Within PBEsol, ordered NiGe$_{0.25}$Si$_{0.75}$ (Pm) is found to have a mean atomic volume of 12.1 A^3/atom.
A free-standing 2D crystal of ordered Sn$_{0.5}$Ge$_{0.5}$Se$_{1.5}$S$_{0.5}$ was studied in SCAN, where its conduction band minimum below the vacuum level equals 5.66 eV.
Within LDA, a neutral Ni vacancy (VNi) in nickeline (NiAs) (P6$_{3}$/mmc) (32-atom cell) is found to have an average DOS within approximately ±0.4 eV of the Fermi level of 0.563 states/eV per atom.
When Cd0.5Zn0.5Se (alloy, F-43m) is measured, the band gap is 2.1 eV (experimental value quoted from Adachi's 2009 compilation). ordered Cd$_{0.5}$Zn$_{0.5}$Se (R3m) was studied in HSE06@PBE, where its theoretical lowest direct bandgap equals 1.425 eV.
In experiments on bulk KCu3S2 (C2/m), the band gap is 1.46 eV (powder, UV-vis absorption). Within PBEsol, the (100) surface of KCu3S2 (C2/m) (19.8 Å film) is found to have a theoretical lowest direct bandgap of 0.358 eV.
ReWS4 (Pm) was studied in LDA, where its average DOS within approximately ±0.2 eV of the Fermi level equals 0.441 states/eV per atom.
Within LDA, a neutral Ga vacancy (VGa) (next to 1 As and 3 Sb) in ordered Ga$_{0.75}$Al$_{0.25}$As$_{0.5}$Sb$_{0.5}$ (P3m1) (32-atom cell, from the pure elements) is found to have a ΔE$_{f}$ of 1.89 eV.
Within PET-OMAD-S (machine-learned potential), In$_{3}$P$_{2}$Sb (P3m1) is found to have a Hill-averaged shear modulus G$_{H}$ of 24.25 GPa, a Young's modulus (Voigt–Reuss–Hill average) of 63.22 GPa, a C$_{11}$ of 86.93 GPa, a C$_{12}$ of 37.50 GPa, a C$_{13}$ of 32.14 GPa and a C$_{33}$ of 106.1 GPa.
the (100) Li$_{2}$AgSb surface (Cmcm) (12.1 Å film) was studied in SCAN, where its conduction band minimum below the vacuum level equals 2.90 eV.
The (100) surface of TiNbO4 (I-4m2) (7.8 Å film) was studied in LDA (remark: doubtful: it includes the strain energy of another functional's geometry), where its surface formation energy equals 0.92 J m⁻².
FeNi$_{2}$C (Cc) was studied in PBEsol, where its total magnetic moment per atom equals 0.56 μB/atom.
Within PBEsol+D3(BJ)+U, Zn substituting for Ga (ZnGa) in ordered In$_{0.75}$Ga$_{0.25}$Se (P3m1) (1 in 4) (remark: doubtful) is found to have a total spin magnetic moment of the cell of 0.492 Bohr magnetons and a maximum atom-resolved spin moment of 0.030 Bohr magnetons.
the (001) MnP-type PdSi surface (6.1 Å film) was studied in PET-OMat-S (machine-learned potential), where its surface formation energy equals 1.33 J m⁻².
Within PET-OMAD-S (machine-learned potential), the (11-20) R8 Ge surface (R-3) (17.5 Å film, hydrogen-capped) is found to have a surface energy referenced to the bulk and molecular H$_{2}$ of 0.444 J m⁻².
Within CHGNet 0.3.0 (machine-learned potential), the (010) surface of MgV2O6 (C2/m) (6.9 Å film) is found to have a surface formation energy of 0.32 J m⁻².
Rb2Cu2Ti2PN3 (Fmm2) was studied in PBEsol, where its mean atomic volume equals 18.2 A^3/atom.
γ-CuBr (F-43m) was studied in PBE+D3(BJ), where its theoretical E$_{gap}$ (HOMO-LUMO) equals 0.179 eV.
Within PBE, the (11-20) ordered Hg$_{0.5}$Zn$_{0.5}$S surface (P3m1) (7.9 Å film) is found to have a theoretical band-gap energy of 1.61 eV.
Ga4Al2As3NP2 (C2) was studied in PBE+D3(BJ) (remark: doubtful: it includes the strain energy of another functional's geometry), where its energy of mixing ΔE$_{mix}$ (reference states: Ga$_{2}$AlAs$_{2}$P and Ga$_{2}$AlN$_{2}$P, both in space group I-4m2) equals 48.61 meV atom⁻¹.
Within PET-MAD-S 1.6 (machine-learned potential), the (10-10) Sc$_{2}$VN$_{3}$ surface (P-3m1) (10.7 Å film) is found to have a surface formation energy of 2.67 J m⁻².
Within r2SCAN+D3(BJ), a sheet of BiSbTe3 (R3m) (1 layer) (remark: doubtful: it includes the strain energy of another functional's geometry) is found to have a formation energy per atom of -0.13 eV/atom.
A neutral I vacancy (VI) in NaCl-type NaI (32-atom cell) was studied in mBJ, where its total spin magnetic moment of the cell equals 1 Bohr magnetons and its maximum atom-resolved spin moment equals 0.005 Bohr magnetons.
ordered Ba$_{0.5}$Sr$_{0.5}$Zr$_{0.5}$Ti$_{0.5}$O$_{3}$ (Pmmm) was studied in rigid-ion Morse (force field), where its Hill-averaged shear modulus G$_{H}$ equals 95.28 GPa, its Young's modulus (Voigt–Reuss–Hill average) equals 241.3 GPa and its Γ-point frequency of the computational cell's topmost phonon branch equals 900.7 cm⁻¹.
Within r2SCAN+D4, a neutral Si vacancy (VSi) in orthorhombic SiSe$_{2}$ (Ibam) (36-atom cell, Si-rich) (remark: doubtful: it includes the strain energy of another functional's geometry) is found to have a ΔE$_{f}$ of 4.01 eV.
the (11-20) Al$_{3}$P$_{2}$As surface (P3m1) (3.9 Å film) was studied in PBE+D3 (remark: doubtful: it includes the strain energy of another functional's geometry), where its surface formation energy equals 0.87 J m⁻².
In experiments on the (111) surface of TiPt3 (Pm-3m), the work function is 5.02 eV (single crystal, (111) face, ultraviolet photoelectron spectroscopy). the (111) L12 TiPt$_{3}$ surface (Pm-3m) (13.5 Å film) was studied in PBEsol, where its work function equals 5.33 eV.
A neutral Y vacancy (site 2 of 2) in Y2Sc2InN5 (Cm) (30-atom cell, from the pure elements) was studied in SCAN (remark: doubtful: it includes the strain energy of another functional's geometry), where its ΔE$_{f}$ equals 9.41 eV.
A neutral Si vacancy in Ge7Si (R3m) (32-atom cell) was studied in PBE, where its total spin magnetic moment of the cell equals 0.064 Bohr magnetons and its maximum atom-resolved spin moment equals 0.004 Bohr magnetons.
A Ta-for-Mo substitution in HfMoSe3Te (P3m1, #156) (1 in 4) was studied in rev-vdW-DF2, where its lattice parameter a equals 3.506 angstrom, its lattice parameter c equals 13.32 angstrom, its mean distance between the dopant and its 6 nearest neighbours equals 2.611 angstrom and its relative change in volume per atom equals 0.710 %.
A free-standing 2D crystal of MnZnPCl (R3m) (2 layers) was studied in PBE+D3(BJ) (remark: not the ground state), where its maximum atom-resolved spin moment equals 4.136 Bohr magnetons.
The (010) surface of Cd3ZnSSe3 (Cm) (10.4 Å film) was studied in PBEsol, where its theoretical band-gap energy equals 1.53 eV.
N substituting for O (NO) (site 2 of 3) in ordered Ge$_{0.25}$Si$_{0.75}$O$_{2}$ (C2/m) (6.25% N) was studied in PBE, where its total spin magnetic moment of the cell equals 1 Bohr magnetons and its maximum atom-resolved spin moment equals 0.568 Bohr magnetons.